Simulation summary

At the SevenNet-l3i5 (machine-learned potential) level, cubic lithium cesium chromate in F-43m shows a polycrystalline longitudinal sound velocity of 3.603 km/s, a transverse acoustic velocity vT in polycrystalline form of 1.754 km/s and a Debye temperature derived from elastic moduli of 214.6 K. According to rVV10, zinc-blende BP in F-43m has a shear modulus (VRH average) of 160.7 GPa, a Hill Young's modulus EH of 360.1 GPa, a relative total energy (P63/mmc phase taken as zero) of -357.0 meV per atom, a Poisson's ratio νH in the Hill approximation of 0.120 and an empirically predicted hardness HV of 24.27 GPa. In the lab, it shows a shear modulus of 136 GPa, a Young's modulus of 324 GPa, a Poisson's ratio of 0.19 and a microindentation hardness of 32 GPa (sphalerite, 100 g load). According to MACE-MPA-0 (machine-learned potential), Ba2ZrTaO6 in P4/mmm has an elastic stiffness coefficient c44 of 64.86 GPa, a Poisson's ratio νH in the Hill approximation of 0.283, a polycrystalline longitudinal sound velocity of 5.944 km/s, a transverse acoustic velocity vT in polycrystalline form of 3.270 km/s and a Debye temperature derived from elastic moduli of 442.2 K. At the PBE+U level, orthorhombic KV2F7 in Cmmm shows a lattice parameter along the a axis of 6.384 Å, a lattice constant b of 10.46 Å and a unit-cell edge length c of 4.024 Å. According to PET-MAD-S 1.6+D3(BJ) (machine-learned potential), trigonal elemental selenium in P3121 (+2% biaxial strain in the (0001) plane, other dimensions held) (remark: doubtful: it relaxed to a cell whose proportions differ from the given one's by over 8%) has an E(ε) − E(0) of 1.196 meV per atom and a mean biaxial stress (tension positive) of 0.318 GPa. At the r²SCAN level, rhombohedral LaIr3 in R-3m (at 16 GPa) shows a volume change of -6.528 %. According to GGA-PBE, platinum has a volume of 15.7 Å^3/atom. Measurements on it find a volume of 15.09 Å³/atom (diffraction). According to GGA-PBE, Al4P2AsSb in P-42m (-3.6% uniaxial strain along [110]) has a lattice parameter along the a axis of 5.639 Å, a unit-cell edge length c of 5.839 Å, a ρ of 3.280 g/cm^3, a mean nearest-neighbour distance of 2.436 Å, a min. Al–1NN distance of 2.397 Å and a maximum first-shell Al–neighbour separation r_max of 2.602 Å.